Q: What does r2SCAN+rVV10 give for TaIrTe4 (No. 10)?
A: The ρ_calc is 8.87 g/cc, the cohesive energy is 4.57 eV atom⁻¹ and the DOS at the Fermi level is 0.237 per eV per atom.

Q: What does r2SCAN+rVV10 give for TiPd6Bi (No. 123)?
A: The net magnetization is 0.00 Bohr magnetons per atom.

Q: What does r²SCAN give for beta-LiAsSe2?
A: The formation energy per atom is -0.64 eV atom⁻¹.

Task: estimate the r2SCAN+rVV10 result for the Hf2TcPd(331) surface (No. 225).
Answer: surface energy per unit area 2.46 J/m2

Task: estimate the r²SCAN result for Mg3NbRh4 (No. 47).
Answer: formation energy per atom -0.59 eV atom⁻¹

Q: What does r2SCAN+rVV10 give for YPS4 (No. 142)?
A: The B0 is 48 GPa.

Q: What does r²SCAN give for Ca3PI3 (I4132)?
A: The computed energy gap is 2.48 eV.

Task: estimate the r²SCAN result for the Mg3NiRh2(100) surface (No. 65) (non-spin-polarized).
Answer: surface energy per unit area 1.64 J/m2

Q: What does HSE06 give for Gd3Al5O12 (Ia-3d)?
A: The computed lowest direct bandgap is 5.99 eV and the computed band gap in the presence of spin-orbit coupling is 5.97 eV.
When it is measured, the optical gap is 5.87 eV (garnet, UV/vis absorption).

Q: What does r2SCAN+D4 give for NbSe2 (No. 187)?
A: The volume per atom is 22.7 Å^3/atom.
Experimentally, it has a volume of 21.56 Å³/atom (diffraction).

Task: estimate the r²SCAN result for the TiFeP(11-21) surface (No. 189).
Answer: r²SCAN adsorption energy of H -1.05 eV, r²SCAN adsorption energy of N -1.77 eV and r²SCAN adsorption energy difference ΔE_H* − ΔE_N* 0.71 eV

Q: What does r²SCAN give for the Ta2Ge(110) surface (No. 139)?
A: The work function is 4.42 eV.

Task: estimate the r²SCAN result for Ag2GaBS4 (No. 82).
Answer: net magnetization 0.00 Bohr magnetons per atom

Q: What does r²SCAN give for Ca2AlVO5 (Ima2)?
A: The ρ_calc is 3.69 g/cc, the ΔE vs. competing phases is -12 meV per atom and the cohesive energy is 6.10 eV atom⁻¹.

Task: estimate the r²SCAN result for the PrVO4(100) surface (No. 141).
Answer: surface energy per unit area 0.58 J/m2

Task: estimate the r2SCAN+D4 result for 3R-WS2.
Answer: shear modulus 40 GPa and elastic modulus (E) 98 GPa
In experiments on WS2 (P63/mmc), the Young's modulus is 302.4 GPa (monolayer).